Relaxed structures from a DFT study of interstitial Pt in Si2CN4 (Aea2)

They can include metastable forms and reference structures, such as a clean host or a free molecule. Learned potentials proposed many of the starting structures, and made any amorphous part.

A periodic cell (C12N48PtSi24), relaxed in r2SCAN with forces of up to 0.32 eV/Å left:
85
Lattice="10.9346 0 0 5.4673 -6.963 -7.2743 5.4673 6.963 -7.2743" pbc="T T T"
C 11.054 -0.015 -14.283
C 16.202 0.101 -14.315
N 18.972 1.146 -12.469
C 19.15 -0.025 -12.111
C 13.675 0.033 -11.867
N 13.812 -1.166 -11.824
N 19.327 -1.165 -11.792
N 13.539 1.23 -11.841
Si 7.662 -4.141 -9.709
Si 13.147 -4.123 -9.702
Si 10.391 -2.802 -9.715
Si 15.878 -2.811 -9.709
Si 11.465 2.846 -9.704
Si 16.934 2.814 -9.696
Si 8.726 4.139 -9.713
Si 14.207 4.197 -9.697
N 10.77 -1.173 -9.471
N 16.366 -1.215 -9.457
C 10.916 0.025 -9.484
C 16.471 -0.015 -9.469
N 11.052 1.223 -9.445
N 16.6 1.183 -9.424
N 11.604 -3.78 -8.979
N 17.069 -3.823 -8.956
N 8.873 -3.157 -8.96
N 14.332 -3.064 -8.982
N 7.517 3.177 -8.953
N 12.979 3.203 -8.965
N 10.246 3.829 -8.958
N 15.72 3.776 -8.952
Pt 13.648 -5.795 -7.427
Si 6.019 -4.154 -7.269
Si 11.404 -4.119 -7.303
Si 8.726 -2.765 -7.283
Si 14.212 -2.74 -7.299
Si 7.672 2.848 -7.269
Si 13.118 2.879 -7.287
Si 10.384 4.218 -7.284
Si 15.88 4.156 -7.282
N 8.308 -1.148 -7.055
N 10.698 -5.649 -6.983
N 13.945 -1.108 -6.982
C 8.207 0.051 -7.042
C 13.7 0.072 -7.02
N 8.108 1.25 -6.972
N 13.466 1.253 -6.99
N 5.38 5.761 -7.01
N 10.734 5.858 -7.029
N 5.831 -5.799 -6.931
N 7.52 -3.732 -6.525
N 12.92 -3.631 -6.532
N 15.703 -3.2 -6.536
N 10.254 -3.058 -6.544
N 6.141 3.16 -6.53
N 11.61 3.258 -6.535
N 14.345 3.843 -6.533
N 8.869 3.856 -6.535
Si 7.693 -4.112 -4.855
Si 13.116 -4.127 -4.898
Si 4.932 -2.837 -4.859
Si 10.415 -2.787 -4.853
Si 6.002 2.805 -4.852
Si 11.449 2.841 -4.872
Si 14.202 4.138 -4.848
Si 8.718 4.179 -4.848
N 5.213 -1.197 -4.588
C 5.435 -0.011 -4.61
C 10.974 0.008 -4.613
N 5.64 1.177 -4.576
N 11.09 1.208 -4.649
N 10.877 -1.193 -4.524
N 6.169 -3.766 -4.108
N 11.619 -3.829 -4.114
N 3.429 -3.276 -4.098
N 8.907 -3.15 -4.103
N 7.511 3.189 -4.109
N 12.963 3.203 -4.11
N 4.776 3.779 -4.113
N 10.235 3.797 -4.109
N 2.844 -1.201 -2.252
C 2.72 -0.001 -2.257
N 8.4 -1.167 -2.188
N 2.596 1.197 -2.218
N 8.202 1.24 -2.182
C 8.295 0 -1.792

A periodic cell (C12N48PtSi24), relaxed in r2SCAN with forces of up to 0.20 eV/Å left:
85
Lattice="10.9346 0 0 5.4673 -6.963 -7.2743 5.4673 6.963 -7.2743" pbc="T T T"
C 10.958 -0.114 -14.324
C 16.386 0.005 -14.269
N 19.301 -1.132 -11.898
C 19.169 0.062 -11.871
N 13.741 -1.164 -11.846
C 13.651 0.04 -11.829
N 19.052 1.263 -11.78
N 13.557 1.24 -11.747
Si 7.672 -4.17 -9.763
Si 13.108 -4.151 -9.684
Si 15.882 -2.866 -9.656
Si 10.364 -2.84 -9.673
Si 11.43 2.796 -9.671
Si 16.907 2.816 -9.67
Si 14.149 4.139 -9.669
Si 8.732 4.2 -9.664
N 10.718 -1.213 -9.394
N 16.326 -1.247 -9.355
C 10.866 -0.017 -9.442
C 16.45 -0.042 -9.41
N 11.008 1.18 -9.429
N 16.583 1.162 -9.408
N 17.078 -3.938 -8.928
N 11.597 -3.795 -8.923
N 8.853 -3.225 -8.917
N 14.347 -3.203 -8.926
N 12.956 3.124 -8.93
N 7.486 3.241 -8.935
N 10.229 3.784 -8.922
N 15.674 3.789 -8.928
Si 8.712 -2.785 -7.257
Si 13.075 2.75 -7.25
Si 7.624 2.884 -7.254
Si 10.385 4.154 -7.25
Si 15.751 4.18 -7.257
Si 6.04 -4.233 -7.223
Si 11.431 -4.133 -7.24
Si 14.203 -2.871 -7.247
N 8.355 -1.14 -7.059
C 8.139 0.048 -7.052
N 11.022 -5.755 -6.967
N 13.955 -1.229 -6.952
C 13.659 -0.061 -7.006
N 13.367 1.108 -7.005
N 7.915 1.234 -6.996
N 10.817 5.766 -6.96
N 15.669 5.878 -6.961
N 5.942 -5.913 -6.758
N 12.95 -3.786 -6.492
N 7.513 -3.742 -6.476
N 15.696 -3.32 -6.499
N 10.231 -3.131 -6.499
N 11.563 3.144 -6.514
N 6.122 3.326 -6.505
N 14.29 3.691 -6.488
N 8.864 3.812 -6.495
Si 5.946 2.859 -4.851
Si 7.661 -4.117 -4.804
Si 13.127 -4.103 -4.806
Si 4.935 -2.817 -4.849
Si 10.386 -2.785 -4.817
Si 11.406 2.855 -4.831
Si 8.68 4.173 -4.817
Si 14.145 4.184 -4.849
N 5.378 -1.191 -4.712
C 5.481 0.013 -4.723
N 5.603 1.212 -4.703
C 10.927 0.031 -4.566
N 10.794 -1.169 -4.543
N 11.065 1.228 -4.521
N 6.131 -3.78 -4.063
N 11.593 -3.782 -4.074
N 3.395 -3.07 -4.079
N 8.865 -3.128 -4.074
N 7.459 3.197 -4.078
N 12.874 3.336 -4.089
N 4.717 3.788 -4.077
N 10.189 3.809 -4.067
N 2.821 1.215 -2.811
C 8.134 -0.018 -2.172
C 2.743 0.127 -2.227
N 8.019 1.183 -2.17
N 8.243 -1.218 -2.116
N 3.045 -1.097 -1.974
Pt 1.944 -0.224 -0.426

A periodic cell (C12N48PtSi24, charge -2), relaxed in r2SCAN with forces of up to 0.45 eV/Å left:
85
Lattice="10.9346 0 0 5.4673 -6.963 -7.2743 5.4673 6.963 -7.2743" pbc="T T T"
C 10.977 0.022 -14.325
C 16.393 0.019 -14.302
N 19.408 1.262 -12.208
N 19.647 -1.097 -12.034
N 13.773 -1.192 -11.865
C 13.656 0.007 -11.895
N 13.519 1.205 -11.886
C 19.103 0.083 -11.795
Pt 17.795 -0.662 -10.622
Si 7.655 -4.103 -9.703
Si 13.143 -4.139 -9.678
Si 10.404 -2.838 -9.698
Si 11.457 2.809 -9.676
Si 8.699 4.144 -9.682
Si 14.196 4.147 -9.677
Si 15.861 -2.673 -9.647
Si 16.86 2.738 -9.648
C 10.925 -0.012 -9.463
C 16.446 0.103 -9.515
N 10.804 -1.212 -9.44
N 11.064 1.186 -9.409
N 15.956 -1.082 -9.147
N 16.157 1.302 -9.11
N 15.739 3.921 -8.971
N 11.618 -3.797 -8.936
N 17.089 -3.724 -8.941
N 8.9 -3.187 -8.924
N 14.347 -3.197 -8.922
N 7.496 3.149 -8.943
N 12.981 3.154 -8.931
N 10.234 3.787 -8.936
Si 5.999 -4.111 -7.275
Si 11.478 -4.122 -7.25
Si 8.742 -2.806 -7.254
Si 14.195 -2.8 -7.259
Si 7.656 2.824 -7.267
Si 10.393 4.157 -7.261
Si 15.871 4.177 -7.279
Si 13.136 2.814 -7.246
N 5.721 -5.756 -7.064
N 11.104 -5.754 -6.994
N 8.412 -1.172 -6.992
C 8.215 0.016 -7.022
C 13.622 0.002 -6.981
N 8.041 1.207 -6.96
N 5.337 5.795 -7.002
N 10.729 5.793 -7.029
N 13.835 -1.18 -6.944
N 13.368 1.179 -6.925
N 7.509 -3.746 -6.503
N 12.953 -3.715 -6.504
N 10.246 -3.175 -6.497
N 15.705 -3.184 -6.5
N 6.159 3.213 -6.511
N 11.615 3.212 -6.503
N 8.882 3.791 -6.51
N 14.374 3.761 -6.531
Si 13.196 -4.215 -4.853
Si 14.227 4.233 -4.858
Si 7.675 -4.128 -4.834
Si 10.45 -2.855 -4.81
Si 4.924 -2.833 -4.826
Si 6.001 2.817 -4.847
Si 11.459 2.854 -4.819
Si 8.729 4.151 -4.829
N 5.354 -1.213 -4.57
N 10.845 -1.208 -4.562
C 5.508 -0.02 -4.633
C 10.957 -0.002 -4.597
N 5.676 1.173 -4.629
N 11.064 1.204 -4.579
N 11.634 -3.886 -4.081
N 6.157 -3.793 -4.076
N 8.9 -3.169 -4.082
N 3.402 -3.121 -4.081
N 7.516 3.172 -4.085
N 12.993 3.203 -4.11
N 4.777 3.725 -4.076
N 10.235 3.821 -4.066
N 8.23 -1.213 -2.17
C 2.707 0.012 -2.171
C 8.137 -0.012 -2.194
N 2.542 1.208 -2.196
N 8.025 1.187 -2.169
N 2.874 -1.183 -2.088

A periodic cell (C24N96PtSi48, charge -4), relaxed in r2SCAN with forces of up to 0.14 eV/Å left:
169
Lattice="0 -13.9259 0 0 0 -14.5487 10.9346 -6.963 -7.2743" pbc="T T T"
C 10.884 -7.082 -21.622
N 10.24 -17.195 -21.079
Si 7.631 -18.073 -19.402
Si 10.393 -16.809 -19.425
Si 8.765 -9.772 -19.42
N 10.737 -15.166 -19.174
C 8.197 -6.963 -19.162
N 8.429 -8.144 -19.097
N 7.944 -5.784 -19.124
N 8.879 -17.142 -18.647
N 7.537 -10.721 -18.649
N 10.248 -10.196 -18.644
Si 8.716 -16.741 -16.983
Si 7.692 -11.059 -16.969
Si 4.903 -9.806 -16.976
Si 10.418 -9.788 -16.985
Si 5.902 -4.083 -16.97
N 8.389 -15.089 -16.765
C 8.222 -13.893 -16.766
N 10.829 -8.16 -16.774
N 8.064 -12.698 -16.714
N 5.202 -8.134 -16.727
C 5.375 -6.936 -16.744
N 5.547 -5.736 -16.708
N 4.678 -3.075 -16.268
N 7.449 -17.649 -16.237
N 10.224 -17.113 -16.211
N 6.188 -10.688 -16.218
N 3.428 -10.294 -16.24
N 8.911 -10.101 -16.209
Si 7.619 -17.99 -14.556
Si 4.838 -16.679 -14.59
Si 3.245 -9.855 -14.592
Si 2.179 -4.21 -14.567
Si 10.407 -16.756 -14.523
Si 0.535 -11.288 -14.532
Si 6.033 -11.061 -14.543
Si 8.774 -9.706 -14.524
N 2.878 -8.206 -14.424
N 8.343 -8.08 -14.351
C 2.767 -7.008 -14.369
N 10.806 -15.112 -14.318
N 5.153 -15.046 -14.269
C 5.424 -13.872 -14.326
C 10.908 -13.907 -14.322
N 5.719 -12.703 -14.311
C 8.169 -6.887 -14.338
N 2.668 -5.809 -14.259
N 7.969 -5.699 -14.306
N 0.447 -12.87 -13.967
N 0.22 -1.327 -13.967
N 6.104 -17.601 -13.835
N 8.866 -17.057 -13.806
N 2.046 -10.755 -13.777
N 7.543 -10.678 -13.796
N 4.778 -10.137 -13.806
N 10.286 -10.026 -13.773
N 0.645 -3.965 -13.818
N 3.361 -3.185 -13.807
Si 5.962 -4.087 -12.163
Si 8.739 -16.736 -12.107
Si 2.21 -11.126 -12.123
Si 7.729 -11.037 -12.113
Si 4.937 -9.75 -12.133
Si 0.524 -4.207 -12.132
Si 3.212 -2.811 -12.138
Si 10.501 -9.619 -12.038
C 5.404 -6.912 -11.982
N 5.532 -5.716 -12.035
N 8.439 -15.077 -11.869
C 8.232 -13.887 -11.903
N 8.02 -12.699 -11.891
N 5.224 -8.103 -11.914
C 0 -7.016 -11.861
N 2.856 -15.117 -11.827
C 2.738 -13.919 -11.842
N 2.66 -12.717 -11.754
N 0.198 -5.83 -11.747
N 7.458 -17.643 -11.402
N 10.232 -17.163 -11.375
N 0.696 -10.752 -11.355
N 6.183 -10.688 -11.387
N 3.428 -10.135 -11.37
N 8.952 -10.115 -11.374
N 2.026 -3.804 -11.371
N 4.734 -3.152 -11.387
Si 7.614 -18.154 -9.733
Si 10.41 -16.815 -9.691
Si 4.905 -16.707 -9.714
Si 0.53 -11.099 -9.684
Si 6.034 -11.062 -9.713
Si 3.277 -9.781 -9.699
Si 8.705 -9.674 -9.706
N 7.926 -8.208 -9.695
Si 2.188 -4.143 -9.693
N 7.614 -5.866 -9.65
N 10.754 -15.154 -9.467
N 5.211 -15.061 -9.483
C 0.029 -13.926 -9.484
C 5.41 -13.873 -9.512
C 10.868 -13.95 -9.462
N 5.595 -12.684 -9.486
C 2.739 -6.958 -9.454
N 0.171 -12.73 -9.408
N 2.888 -8.153 -9.436
N 2.584 -5.763 -9.411
C 8.217 -7.004 -9.34
N 6.131 -17.62 -8.951
N 8.859 -17.144 -8.981
N 7.552 -10.799 -8.964
N 4.794 -10.121 -8.952
N 3.392 -3.157 -8.956
N 2.044 -10.727 -8.937
N 10.241 -10.075 -8.938
N 0.677 -3.794 -8.938
Pt 9.537 -6.288 -8.155
Si 8.747 -16.802 -7.304
Si 2.199 -11.095 -7.254
Si 7.715 -11.114 -7.292
Si 4.965 -9.77 -7.276
Si 5.977 -4.114 -7.303
Si 3.237 -2.818 -7.272
Si 10.482 -9.73 -7.249
Si 0.496 -4.105 -7.244
C 5.469 -6.942 -7.063
N 2.852 -15.118 -7.022
N 8.418 -15.143 -7.037
C 2.727 -13.919 -7.045
C 8.24 -13.949 -7.04
N 8.062 -12.754 -6.974
N 2.626 -12.718 -7.034
N 5.337 -8.141 -7.003
N 0.073 -5.74 -7.007
N 5.569 -5.74 -7.044
N 7.478 -17.689 -6.52
N 0.676 -10.781 -6.514
N 6.183 -10.751 -6.534
N 3.441 -10.129 -6.535
N 8.91 -10.124 -6.535
N 2.034 -3.803 -6.534
N 4.758 -3.157 -6.538
Si 4.89 -16.749 -4.855
Si 6.031 -11.108 -4.855
Si 0.545 -11.227 -4.801
Si 3.285 -9.782 -4.849
Si 2.171 -4.162 -4.846
C 2.812 -6.961 -4.656
N 2.579 -5.784 -4.656
N 5.252 -15.111 -4.609
C 5.467 -13.926 -4.62
N 5.71 -12.745 -4.588
N 3.072 -8.132 -4.607
N 0.318 -12.807 -4.477
N 0.096 -1.176 -4.374
N 6.128 -17.687 -4.1
N 2.034 -10.635 -4.113
N 4.806 -10.165 -4.107
N 0.655 -3.893 -4.116
N 3.416 -3.241 -4.124
C 0.663 -13.979 -4
C 1.898 -14.018 -2.902
N 2.328 -15.204 -2.554
Si 2.161 -11.273 -2.495
Si 3.07 -2.711 -2.489
N 2.414 -12.898 -2.44
Si 0.475 -4.149 -2.42
N 0.038 -5.783 -2.123
N 2.022 -3.874 -1.684
N 0.7 -10.779 -1.643

A periodic cell (C24N96PtSi48, charge -4), relaxed in r2SCAN with forces of up to 0.11 eV/Å left:
169
Lattice="0 -13.9259 0 0 0 -14.5487 10.9346 -6.963 -7.2743" pbc="T T T"
N 10.256 -17.122 -21.075
Si 7.67 -18.102 -19.397
Si 10.44 -16.78 -19.4
Si 8.756 -9.817 -19.407
N 8.36 -8.185 -19.152
C 8.171 -6.996 -19.166
N 10.705 -15.112 -19.148
N 7.909 -5.818 -19.121
N 8.899 -17.154 -18.656
N 7.501 -10.755 -18.649
N 10.213 -10.218 -18.613
Si 8.769 -16.792 -16.981
Si 7.678 -11.121 -16.974
Si 4.941 -9.783 -16.977
Si 10.422 -9.678 -16.951
Si 5.995 -4.131 -16.974
C 8.19 -13.963 -16.77
C 5.478 -6.957 -16.758
N 8.371 -15.155 -16.738
N 7.994 -12.773 -16.748
N 5.348 -8.155 -16.747
N 5.603 -5.759 -16.718
N 10.688 -8.126 -16.474
N 7.51 -17.723 -16.225
N 10.265 -17.146 -16.238
N 6.15 -10.753 -16.231
N 8.889 -10.185 -16.215
N 3.43 -10.104 -16.228
N 4.774 -3.176 -16.226
Si 7.663 -18.09 -14.55
Si 10.409 -16.787 -14.58
N 0.134 -12.798 -14.555
Si 8.743 -9.782 -14.564
Si 4.928 -16.723 -14.545
Si 0.531 -11.233 -14.536
Si 5.987 -11.094 -14.548
Si 3.243 -9.76 -14.538
Si 2.195 -4.073 -14.52
N 5.401 -15.114 -14.371
N 10.749 -15.14 -14.312
C 5.491 -13.914 -14.335
N 5.629 -12.719 -14.282
N 2.945 -8.098 -14.328
C 8.178 -6.986 -14.296
C 2.766 -6.905 -14.333
N 7.997 -5.794 -14.283
N 2.608 -5.709 -14.295
N 8.305 -8.182 -14.219
C 0.166 -13.982 -13.949
N 6.148 -17.704 -13.803
N 8.895 -17.138 -13.802
N 7.509 -10.756 -13.809
N 2.043 -10.701 -13.796
N 10.236 -10.186 -13.787
N 4.784 -10.109 -13.811
N 0.676 -3.747 -13.804
N 3.422 -3.107 -13.793
Si 8.736 -16.771 -12.129
Si 2.237 -11.167 -12.121
Si 7.651 -11.117 -12.139
Si 4.917 -9.776 -12.124
Si 10.39 -9.806 -12.125
Si 0.542 -4.108 -12.129
Si 5.977 -4.13 -12.124
Si 3.246 -2.63 -12.103
N 8.37 -15.136 -11.89
Pt 0.476 -14.115 -11.929
C 2.426 -13.878 -11.876
C 8.191 -13.944 -11.911
N 8.022 -12.752 -11.878
N 5.382 -8.162 -11.875
N 10.758 -8.172 -11.875
C 0.018 -6.965 -11.917
C 5.505 -6.965 -11.903
N 0.261 -5.782 -11.907
N 5.644 -5.768 -11.875
N 3.188 -14.951 -11.814
N 2.905 -12.655 -11.839
N 7.508 -17.719 -11.377
N 10.243 -17.127 -11.371
N 6.141 -10.756 -11.383
N 0.718 -10.737 -11.362
N 8.882 -10.182 -11.383
N 3.398 -10.034 -11.388
N 2.049 -3.716 -11.382
N 4.768 -3.189 -11.372
C 0.156 -14.003 -9.881
Si 7.664 -18.101 -9.702
Si 10.403 -16.77 -9.685
Si 4.928 -16.738 -9.714
Si 0.539 -11.282 -9.709
Si 5.977 -11.122 -9.71
Si 3.24 -9.765 -9.708
Si 8.724 -9.816 -9.703
Si 2.188 -4.106 -9.724
N 8.254 -8.2 -9.559
N 10.677 -15.111 -9.469
C 5.47 -13.941 -9.452
C 8.156 -7.002 -9.512
C 2.763 -6.934 -9.463
N 2.607 -5.739 -9.49
N 5.367 -15.141 -9.369
N 5.623 -12.746 -9.43
N 2.937 -8.125 -9.362
N 7.997 -5.807 -9.449
N 0.215 -12.826 -9.236
N 6.147 -17.727 -8.957
N 8.883 -17.142 -8.951
N 7.494 -10.776 -8.955
N 10.205 -10.215 -8.951
N 4.774 -10.141 -8.959
N 0.678 -3.819 -8.953
N 2.044 -10.725 -8.946
N 3.421 -3.167 -8.943
Si 8.756 -16.795 -7.266
Si 2.193 -11.118 -7.299
Si 7.672 -11.132 -7.279
Si 4.93 -9.797 -7.286
Si 10.395 -9.658 -7.284
N 10.568 -8.048 -7.34
Si 0.532 -4.152 -7.29
Si 5.995 -4.151 -7.284
Si 3.257 -2.808 -7.278
C 8.166 -13.972 -7.057
N 8.332 -15.165 -7.029
N 2.915 -15.111 -6.976
C 2.751 -13.916 -7.019
N 7.982 -12.78 -7.03
N 2.638 -12.718 -6.959
N 5.318 -8.171 -7
C 0.01 -6.986 -7.047
C 5.459 -6.974 -7.045
N 0.207 -5.796 -6.986
N 5.591 -5.776 -7.027
N 7.505 -17.741 -6.525
N 6.143 -10.768 -6.533
N 0.7 -10.741 -6.51
N 8.883 -10.197 -6.523
N 3.417 -10.138 -6.533
N 2.043 -3.778 -6.52
N 4.775 -3.19 -6.525
Si 4.929 -16.748 -4.854
Si 6 -11.103 -4.854
Si 3.264 -9.785 -4.863
Si 0.539 -11.114 -4.847
Si 2.195 -4.131 -4.846
N 5.298 -15.118 -4.602
C 5.452 -13.923 -4.623
N 0.188 -12.751 -4.595
N 5.607 -12.729 -4.586
N 2.907 -8.148 -4.604
C 2.746 -6.954 -4.626
N 2.592 -5.758 -4.59
C 0.004 -0.017 -4.626
N 6.153 -17.695 -4.101
N 2.047 -10.729 -4.101
N 4.778 -10.14 -4.108
N 0.687 -3.789 -4.092
N 3.417 -3.169 -4.098
Si 2.199 -11.07 -2.412
Si 0.53 -4.137 -2.404
Si 3.259 -2.792 -2.418
N 2.932 -15.083 -2.183
C 2.762 -13.888 -2.209
N 2.643 -12.691 -2.219
C 0.003 -6.971 -2.208
N 0.265 -5.794 -2.178
N 0.717 -10.689 -1.668
N 2.041 -3.74 -1.666

A periodic cell (C12N48PtSi24, charge -3, atomic moments summing to 0.7 μB), relaxed in r2SCAN with forces of up to 0.22 eV/Å left:
85
Lattice="10.9346 0 0 5.4673 -6.963 -7.2743 5.4673 6.963 -7.2743" pbc="T T T"
C 11.45 0.061 -14.324
C 15.83 0.08 -14.339
C 13.676 -0.076 -12.37
C 19.065 -0.023 -11.863
N 13.509 1.137 -11.906
N 18.859 1.163 -11.862
N 19.261 -1.21 -11.761
N 13.821 -1.175 -11.72
Si 7.649 -4.218 -9.662
Si 13.119 -4.118 -9.692
Si 10.377 -2.824 -9.685
Si 15.855 -2.801 -9.687
Si 11.447 2.835 -9.678
Si 16.902 2.863 -9.678
Si 8.712 4.179 -9.703
Si 14.181 4.157 -9.699
C 16.37 0.031 -9.462
N 10.712 -1.181 -9.444
N 16.247 -1.168 -9.417
C 10.918 0.007 -9.449
N 11.104 1.196 -9.377
N 16.512 1.229 -9.431
N 11.608 -3.762 -8.942
N 17.069 -3.767 -8.945
N 8.864 -3.191 -8.942
N 14.332 -3.147 -8.937
N 7.489 3.197 -8.938
N 12.964 3.207 -8.93
N 10.223 3.791 -8.941
N 15.695 3.838 -8.934
Si 5.941 -4.155 -7.259
Si 11.402 -4.209 -7.268
Si 8.697 -2.812 -7.27
Si 14.151 -2.801 -7.26
Si 7.651 2.865 -7.258
Si 13.14 2.891 -7.251
Si 10.391 4.251 -7.263
Si 15.913 4.301 -7.258
Pt 8.19 -6.605 -7.076
N 11.062 -5.796 -7.054
N 8.387 -1.156 -7.074
C 8.183 0.031 -7.069
N 5.429 5.866 -7.073
N 5.426 -5.726 -6.98
N 13.759 -1.157 -7.023
C 13.643 0.045 -7.036
N 7.98 1.217 -7.011
N 13.524 1.247 -6.991
N 10.832 5.833 -7.047
N 12.932 -3.771 -6.516
N 7.444 -3.685 -6.497
N 10.217 -3.146 -6.525
N 15.676 -3.114 -6.527
N 6.125 3.19 -6.52
N 11.616 3.221 -6.513
N 8.884 3.781 -6.509
N 14.366 3.859 -6.51
Si 7.662 -4.225 -4.856
Si 13.104 -4.153 -4.851
Si 5.989 2.823 -4.85
Si 4.927 -2.845 -4.841
Si 10.363 -2.823 -4.849
Si 11.445 2.838 -4.847
Si 14.182 4.14 -4.824
Si 8.706 4.21 -4.84
N 5.305 -1.207 -4.57
N 10.684 -1.181 -4.563
C 5.449 -0.01 -4.598
C 10.883 0.007 -4.617
N 5.606 1.187 -4.582
N 11.06 1.198 -4.629
N 6.145 -3.807 -4.085
N 11.601 -3.755 -4.085
N 3.425 -3.249 -4.096
N 8.866 -3.205 -4.088
N 12.975 3.134 -4.087
N 7.502 3.169 -4.099
N 4.767 3.779 -4.086
N 10.231 3.789 -4.081
N 2.86 -1.164 -2.452
N 8.319 -1.174 -2.223
C 8.181 0.023 -2.202
N 8.043 1.219 -2.164
N 2.53 1.151 -2.044
C 2.715 -0.098 -1.793

A periodic cell (C12N48PtSi24, charge +1, atomic moments summing to 0.8 μB), relaxed in r2SCAN:
85
Lattice="10.9346 0 0 5.4673 -6.963 -7.2743 5.4673 6.963 -7.2743" pbc="T T T"
C 10.954 -0.008 -14.315
C 16.399 0.011 -14.31
N 19.198 -1.166 -11.875
C 13.65 0.034 -11.859
C 19.118 0.036 -11.897
N 13.519 1.231 -11.869
N 19.035 1.236 -11.858
N 13.783 -1.168 -11.786
Si 7.662 -4.161 -9.716
Si 13.105 -4.132 -9.699
Si 10.394 -2.791 -9.707
Si 15.857 -2.848 -9.704
Si 11.448 2.833 -9.708
Si 16.933 2.776 -9.7
Si 8.715 4.148 -9.694
Si 14.208 4.117 -9.68
N 11.082 1.202 -9.47
N 16.156 -1.218 -9.418
C 10.929 0.007 -9.444
C 16.374 -0.034 -9.45
N 16.59 1.152 -9.412
N 10.775 -1.188 -9.35
N 11.603 -3.807 -8.96
N 17.082 -3.798 -8.955
N 8.89 -3.204 -8.97
N 7.525 3.121 -8.954
N 10.236 3.801 -8.952
N 15.719 3.755 -8.952
N 14.348 -3.25 -8.942
N 12.963 3.191 -8.95
Si 5.982 -4.144 -7.274
Si 11.44 -4.131 -7.268
Si 8.723 -2.842 -7.311
Si 14.179 -2.817 -7.276
Si 7.666 2.848 -7.271
Si 13.124 2.822 -7.271
Si 15.864 4.141 -7.28
Si 10.399 4.164 -7.28
N 8.325 -1.167 -7.232
N 13.792 -1.194 -7.068
C 13.652 0.004 -7.077
N 5.624 -5.772 -6.995
N 11.072 -5.755 -7.018
C 8.23 0.005 -7.05
N 13.511 1.2 -7.035
N 5.351 5.756 -7.031
N 10.803 5.777 -6.997
N 8.161 1.226 -6.809
N 12.956 -3.777 -6.529
N 7.495 -3.747 -6.525
N 15.697 -3.168 -6.533
N 10.224 -3.15 -6.525
N 6.132 3.137 -6.542
N 11.597 3.167 -6.53
N 14.341 3.807 -6.531
N 8.859 3.858 -6.542
Si 13.132 -4.125 -4.85
Si 4.914 -2.784 -4.859
Si 5.887 2.81 -4.87
Si 11.472 2.821 -4.851
Si 8.725 4.202 -4.865
Si 14.173 4.195 -4.857
Si 7.653 -4.103 -4.849
Si 10.406 -2.81 -4.842
Pt 8.216 1.144 -4.731
N 10.836 -1.199 -4.598
N 5.278 -1.14 -4.63
C 11.034 -0.008 -4.596
C 5.264 0.065 -4.617
N 11.239 1.177 -4.529
N 5.226 1.279 -4.541
N 11.603 -3.811 -4.101
N 6.14 -3.742 -4.104
N 3.399 -3.13 -4.105
N 8.87 -3.118 -4.097
N 7.463 3.187 -4.131
N 12.978 3.205 -4.103
N 10.221 3.772 -4.111
N 4.78 3.9 -4.123
N 8.056 1.146 -2.621
C 8.235 -0.037 -2.3
C 2.693 -0.015 -2.168
N 2.557 1.181 -2.158
N 2.823 -1.214 -2.11
N 8.435 -1.183 -2.035

A periodic cell (C12N48PtSi24, charge -3, atomic moments summing to 0.7 μB), relaxed in r2SCAN with forces of up to 0.23 eV/Å left:
85
Lattice="10.9346 0 0 5.4673 -6.963 -7.2743 5.4673 6.963 -7.2743" pbc="T T T"
C 16.398 -0.087 -14.313
C 10.888 0.092 -14.317
N 14.048 -1.121 -11.864
C 13.711 0.031 -11.936
N 13.374 1.183 -11.934
N 19.36 -1.152 -11.799
C 19.184 0.041 -11.838
N 19.025 1.236 -11.796
Si 13.105 -4.274 -9.77
Si 14.047 4.284 -9.763
Si 7.647 -4.111 -9.688
Si 10.433 -2.821 -9.694
Si 15.821 -2.804 -9.701
Si 11.428 2.879 -9.692
Si 16.88 2.907 -9.674
Si 8.686 4.242 -9.714
N 10.808 -1.166 -9.48
N 16.082 -1.125 -9.489
C 10.908 0.039 -9.46
C 16.282 0.067 -9.482
N 11.002 1.243 -9.381
N 16.47 1.262 -9.427
N 8.889 -3.13 -8.959
N 15.646 3.919 -8.968
N 11.636 -3.777 -8.918
N 17.099 -3.642 -8.925
N 14.35 -3.293 -8.945
N 7.495 3.202 -8.944
N 12.96 3.167 -8.934
N 10.223 3.89 -8.931
Si 11.499 -4.211 -7.252
Si 5.972 -4.033 -7.258
Si 8.758 -2.8 -7.272
Si 14.204 -2.818 -7.289
Si 13.147 2.819 -7.271
Si 7.658 2.875 -7.266
Si 15.85 4.213 -7.276
N 13.73 -1.189 -7.178
Si 10.468 4.197 -7.237
C 13.687 0.013 -7.098
N 5.551 -5.67 -7.039
N 8.443 -1.145 -7.033
C 8.238 0.045 -7.033
N 8.052 1.238 -6.993
N 13.627 1.215 -6.992
N 5.288 5.854 -6.971
N 11.317 -5.831 -6.761
N 11.188 5.663 -6.744
N 13.006 -3.757 -6.497
N 7.501 -3.716 -6.518
N 10.265 -3.204 -6.527
N 15.731 -3.032 -6.496
N 11.596 3.052 -6.538
N 6.134 3.216 -6.523
N 14.334 3.841 -6.518
N 8.899 3.851 -6.537
Si 8.763 4.188 -4.854
Si 7.636 -4.127 -4.846
Si 13.186 -4.093 -4.823
Si 10.396 -2.852 -4.848
Si 5.012 -2.611 -4.775
Si 6.017 2.758 -4.816
Si 11.478 2.79 -4.845
Si 14.211 4.171 -4.832
N 10.678 -1.197 -4.629
C 10.921 -0.019 -4.592
N 5.776 1.179 -4.479
N 11.156 1.162 -4.522
N 5.497 -1.112 -4.378
N 6.127 -3.815 -4.105
N 11.652 -3.747 -4.079
N 8.92 -3.277 -4.101
N 3.467 -3.13 -4.096
N 12.972 3.226 -4.095
N 7.506 3.337 -4.111
N 4.779 3.778 -4.092
N 10.26 3.758 -4.098
C 6.107 -0.002 -4.017
C 7.362 -0.064 -2.935
N 7.806 -1.26 -2.638
N 2.494 -1.195 -2.469
N 7.86 1.057 -2.443
N 2.309 1.204 -2.181
C 2.738 -0.017 -2.094
Pt 4.017 0.667 -0.805
